First-principles data

As measured, Ca2CoO3 (Cm) has a volume of 19.71 Å³/atom (diffraction). Calculations on calcium cobalt oxide (Ca₂CoO₃) (Immm) with DFT-HSE06 yield a volume of 12.3 Å³ per atom.

Calculations on Ti2Mo2Se5Te3 (P3m1) (+3% biaxial strain in the (0001) plane) with vdW-DF-cx yield a DOS within ~0.4 eV of EF of 0.394 states/eV per atom, an E_strain of 16.47 meV/atom and a mean in-plane stress σ∥ (positive = tensile) of 3.976 GPa.

Calculations on luzonite-type In3GaAs4 (P-43m) with PET-MAD-S 1.6 (machine-learned potential) yield a ΔEf of -0.38 eV/atom.

Calculations on the Y-Pd-Ga compound Y₃Pd₂Ga (P4/mmm) with DFT-r2SCAN yield an out-of-plane (c-axis) ρλ product of 18.19 10⁻¹⁶ Ω m².

Calculations on M-type TaLuO₄ (C2/c) with DFT-r2SCAN yield a calculated energy gap of 4.55 eV.

With DFT-r2SCAN, we obtain for Ga3AlAs3Sb (R3m) (remark: without LO-TO splitting) a highest Γ-point phonon frequency of 341 cm^-1.

Calculations on LuNaAs₂O₇ (C2) with DFT-r2SCAN (remark: doubtful) yield a harmonic mean of the directional hole effective masses of 3.910 m_0.

Calculations on LaYGa2Ge2 (P-3m1) with DFT-HSE06 (remark: doubtful: the cell's symmetry or starting geometry may have kept it from a lower structure) yield a DOS within ~0.2 eV of EF of 0.182 states/eV per atom.

Calculations on BaSrSc2Se6 (Cm) with optB88-vdW yield a calculated energy gap of 1.69 eV.

Calculations on the Ba-Pt-Cu compound BaPt₂Cu₃ (P6/mmm) with DFT-PBEsol yield a bulk resistivity at room temperature of 16.0 μΩ·cm.

With DFT-PBEsol, we obtain for Cs2KRhCl6 (Fm-3m) a ΔEf of -1.55 eV/atom.

With DFT-HSE06, we obtain for the Ti-Ir compound Ti₂Ir (I4/mmm) a DOS within ~0.2 eV of EF of 0.315 states/eV per atom, an average electron speed at the Fermi level of 5.548 10⁵ m/s, a G_Hill of 126.7 GPa, an E_Hill of 315.5 GPa, a c11 of 396.9 GPa and a c12 of 109.5 GPa.

Calculations on NiCaPN (P4/nmm) with DFT-PBEsol yield a bulk resistivity at room temperature of 28.3 μΩ·cm.

Calculations on hafnium niobium selenide (HfNb₂Se₆) (P-31m) with PBEsol+DMFT yield a largest local d moment surviving at long times in the paramagnet of 0.228 μ_B, a largest instantaneous d-electron local moment of 1.713 μ_B and an effective mass enhancement of 1.148.

Measurements on Cu2HgI4 (I-42m) find a volume of 32.45 Å³/atom (diffraction). With BEEF-vdW, we obtain for β-Cu2HgI4 (I-42m) a volume of 36.1 Å³ per atom.

Calculations on scandium yttrium nitride (ScYN₂) (Pmmn) (on the lattice of ScInN2) with revPBE0+SOC yield a calculated energy gap of 1.43 eV.

Calculations on cesium rubidium vanadium nitride (CsRbV₂N₄) (F-43m) (+2% uniaxial strain along [110], other dimensions held) with DFT-r2SCAN yield an E_strain of 4.000 meV/atom and a uniaxial tensile stress (negative in compression) of 3.571 GPa.

With optB88-vdW, we obtain for the Hf-Ti-In compound HfTiIn (P4/nmm) a calculated energy gap of 0.00 eV.

Calculations on lanthanum aluminum oxide (La₆Al₂O) (Fm-3m) with r2SCAN+SOC yield a DOS within ~0.2 eV of EF of 0.908 states/eV per atom.

With vdW-DF, we obtain for cesium rubidium lithium iodide (CsRbLi₂I₄) (Imm2) (remark: doubtful) a harmonic mean of the directional hole effective masses of 0.956 m_0.

With rVV10, we obtain for cobalt lead iodide (CoPb₂I₆) (C2/m) a maximum site-projected spin moment of 2.411 μ_B.

Calculations on copper cadmium gallium sulfide (CuCd₂GaS₄) (I-4) with DFT (LDA) yield a volume of 20.7 Å³ per atom.

With PBEsol+D3(BJ), we obtain for ordered GeS₀.₅Se₁.₅ (Cm) a ΔEf of -0.21 eV/atom.

Calculations on gallium aluminum arsenide (Ga₂AlAs₃) (P31m) with DFT-PBEsol (remark: doubtful) yield an orientationally averaged electronic relative permittivity εr,∞ of 11.85, a directionally averaged lattice thermal conductivity κL at room temperature of 26.73 W/m-K, a lattice contribution to the thermal conductivity normal to the c axis at room temperature of 27.07 W/m-K, a c-axis lattice thermal conductivity at room temperature of 26.05 W/m-K, an average κL at room temperature (isotopically pure) of 27.05 W/m-K and a static refractive index n(0) averaged over directions of 3.442.

Calculations on the Ca-Cu-Al compound CaCu₂Al (P6₃/mmc) with DFT-r2SCAN yield an e-ph resistivity at room temperature (I ∥ ab) of 4.856 μΩ·cm, a c-axis electron-phonon resistivity at room temperature of 22.98 μΩ·cm, a total EPC strength λ of 0.280 and an electronic mean free path at room temperature of 16.36 nm.

Calculations on calcium platinum gallium oxide (Ca₂PtGaO₆) (R-3) with DFT-r2SCAN yield a frequency of the lowest Γ-point optical mode (negative values denote imaginary frequencies) of 56.44 cm^-1.

Calculations on ZrTi3S8 (R-3m) (at 6 GPa) with WC yield a calculated energy gap of 0.00 eV.

Calculations on Pt2Ni2GeSi (P4mm) with DFT-HSE06 yield a ΔEf of -0.64 eV/atom.

With PET-MAD-S 1.6 (machine-learned potential), we obtain for Pd3Au3Cu3InSn2 (P-1) a volume of 16.3 Å³ per atom.

With HISS, we obtain for Sr₂As₂O₂Te₃ (C2/m) a calculated energy gap of 0.90 eV.

With DFT-HSE06, we obtain for PbCs₂Cl₂At₂ (I4/mmm) (at 1.5 GPa) a frequency of the lowest Γ-point optical mode (negative values denote imaginary frequencies) of 20.64 cm^-1.

With DFT-r2SCAN, we obtain for RhPSe (P2₁3) a volume of 16.5 Å³ per atom.